## BaAg2SnS4 in I222
MACE-MPA-0 (machine-learned potential) results
volume: 26.0 Å³ per atom
experimental value: volume = 24.78 Å³/atom (diffraction)

## SrPtSb3 in Fmm2
PBE results
volume: 27.8 Å³ per atom

## Al3Cu in Pm-3m
r2SCAN results
volume: 14.7 Å³ per atom

## HfZrSi2O8 in C222
SevenNet-0 (machine-learned potential) results
volume: 11.8 Å³ per atom

## high quartz (silicon dioxide)
MACE-MPA-0 (machine-learned potential) results
volume: 14.0 Å³ per atom
experimental value: volume = 13.23 Å³/atom (diffraction)

## ZrSi2 in Cmcm
r2SCAN results
volume: 16.8 Å³ per atom
experimental value: volume = 16.79 Å³/atom (diffraction)

## zinc silicon nitride in R3m
SevenNet-l3i5+D3(BJ) (machine-learned potential) results
volume: 10.5 Å³ per atom

## Pb2HfSnO6 in Pmm2
PBE results
volume: 14.4 Å³ per atom

## GaAlP2 in P-4m2
PBEsol results
volume: 20.3 Å³ per atom

## 3C-germanium carbide
LDA results
volume: 11.7 Å³ per atom

## Mg3Se2S in Cmc21
MACE-MPA-0 (machine-learned potential) results
volume: 25.9 Å³ per atom

## Ga2LuAlO6 in R3
PBEsol results
volume: 10.3 Å³ per atom